DFT results

1. GeHfO3 [P4mm]: HSE06 calculated smallest direct gap 3.562 eV
2. NiCu6Ge [P-6m2], on the lattice of PdCu6Ge: PBEsol density of states within about 0.2 eV of the Fermi level 0.366 states/eV per atom
3. MgZn2O3 [P3m1]: LAK calculated smallest direct gap 1.911 eV; vs experimental value: MgZn2O3 (alloy, P63mc): band gap 3.99 eV (film, optical transmission)
4. NbI5 [P-1], at 2 GPa: LDA hole mass (harmonic mean over directions) 0.510 m_e